Task: estimate the r2SCAN result for a neutral Mn monovacancy in inverse Heusler Mn$_2$NiAl.
Answer: change in net magnetic moment per vacancy 3.54 μB

Q: What does r2SCAN+rVV10 give for Cu3Au-type MgPt$_3$?
A: The formation energy from the elements is -0.6 eV per atom.
In experiments on it, the formation enthalpy is -178 kJ/mol (powder, 298 K, solution calorimetry in tin).

Q: What does r2SCAN give for VNi$_2$Bi (P4/nmm, No. 129)?
A: The B$_0$ is 67 GPa.

Task: estimate the HSE06 result for Sr4AuAsS2 (I4/mmm).
Answer: computed E$_{gap}$ 1.8 eV

Q: What does r2SCAN give for ErMo$_{15}$C$_8$ (Cm, No. 8) (remark: 4f moments left out)?
A: The magnetic moment per atom is 0.0 Bohr magnetons per atom.

Q: What does r2SCAN give for ScMgIr$_2$ (331) (Fm$\bar{3}$m, No. 225)?
A: The surface formation energy is 2.2 J/m².

Q: What does r2SCAN give for Zr7WB16 (R-3m)?
A: The B$_0$ is 252 GPa.

Task: estimate the r2SCAN result for CaGe$_4$O$_9$ (P321, No. 150).
Answer: formation energy from the elements -2.0 eV per atom